First-principles data

formula & space group & case & theory & remark & formation enthalpy [eV atom⁻¹] & lab value \\
\hline
ZrHfMo & #156 & - & WC & - & 0.01 & - \\
ordered Mg$_{0.25}$Cd$_{0.75}$Te & #38 & - & DFT-HSE06 & - & -0.70 & - \\
AlBiCl$_6$ & #149 & - & SevenNet-0+D3(BJ) (machine-learned potential) & - & -1.40 & - \\
TiAg$_2$ & #63 & - & PET-OMat-S (machine-learned potential) & not the ground state & 0.03 & - \\
VPd$_2$Al & #225 & - & SevenNet-0 (machine-learned potential) & not the ground state & -0.47 & - \\
InPO2S2 & P1 & - & MS2 & doubtful: it includes the strain energy of another functional's geometry & -1.21 & - \\
Sc$_2$GeS & #166 & - & rev-vdW-DF2 & - & -1.46 & - \\
CaAgAl4Ge2 & R-3m & - & DFT-PBEsol & - & -0.27 & - \\
V$_4$Fe$_3$Co$_3$Al$_2$ & #139 & - & DFT-PBEsol & - & -0.31 & - \\
Na$_2$HgSnSe$_4$ & #82 & - & DFT-r2SCAN & - & -0.76 & - \\
CaMgC$_3$ & #31 & - & DFT-PBEsol & - & 0.04 & - \\
wurtzite cadmium(II) oxide & #186 & wurtzite starting geometry & DFT-PBEsol & - & -1.01 & CdO (Fm-3m): formation enthalpy = -258.4 kJ/mol (298 K, Kubaschewski thermochemical tables) \\
Hf4PdPt3Ge4 & P-43m & - & DFT-PBEsol & - & -0.93 & - \\
Li$_2$GeSe$_3$ & #44 & - & DFT-r2SCAN & - & -0.89 & - \\
Mg$_2$SiSeS$_3$ & #1 & - & DFT-r2SCAN & - & -1.19 & - \\
SrMgAl$_3$ & #119 & - & DFT-PBEsol & - & -0.19 & - \\
Ti$_3$IrCuIn$_3$ & #174 & - & DFT-PBEsol & - & -0.36 & - \\
WPd3Cu2 & P4/mmm & - & r2SCAN+SOC & - & -0.05 & - \\
Hg$_6$S$_5$Se & #160 & - & PET-OMAD-S (machine-learned potential) & - & -0.19 & - \\
ZrAgAl & #187 & - & LAK & - & -0.23 & - \\
LiLa$_2$AuO$_2$Te$_2$ & #115 & - & DFT-PBEsol & - & -2.10 & - \\
BeHgS2 & R3m & - & PET-MAD-S 1.6 (machine-learned potential) & - & -0.60 & - \\
Pd$_3$Ga$_2$ & #139 & - & DFT-PBEsol & - & -0.61 & - \\
InGe$_2$Te$_3$ & #164 & - & DFT-PBEsol & - & -0.15 & - \\